First-principles data

DFT-PBE gives a nanosheet of CoNbS4 (+1.5% uniaxial strain along a shortest lattice vector) an energy relative to the unstrained structure of 1.779 meV/atom and a σ2D (uniaxial, tensile positive) of 1.391 N/m.

SCAN predicts that Sc3InAl2N6 (P3m1) (remark: doubtful: it includes the strain energy of another functional's geometry) has a formation energy per atom of -1.50 eV per atom.

optB88-vdW predicts that SnGe3S2Se2 (Imm2, no. 44) has a computed Eg (direct) of 0.612 eV.

revTPSS gives 10H-ZnS (P63mc) (started as P63mc) (remark: doubtful: it includes the strain energy of another functional's geometry) a formation energy per atom of -0.73 eV per atom. In the lab, ZnS (phase not stated) shows a formation enthalpy of -205.3 kJ/mol (298 K).

DFT-PBE gives AuCu3-type YTl3 (Pm-3m) a calculated density of 10.68 g/cm3, a nearest-neighbor distance averaged over all atoms of 3.379 Å, a lattice parameter a of 4.779 Å and an average Y-site bond length (12 nearest neighbors) of 3.379 Å. In experiments on it, a = 4.685 Å (diffraction).

PBE+D3(BJ) predicts that W2Mo2S3Se5 (P3m1, no. 156) (+1.5% biaxial strain in the (0001) plane) has a strain perpendicular to the (0001) plane of -0.547 %.

PBEsol+D3 gives AlN (P63/mmc, no. 194) (+0.75% uniaxial strain along [11-20]) a wavenumber of the lowest-lying optical phonon at the Brillouin zone centre (negative if imaginary) of 194.6 cm-1.

PBE+D3(BJ) gives SnMgO2 (P21/m, no. 11) a cell volume per atom of 15.7 Å³ per atom.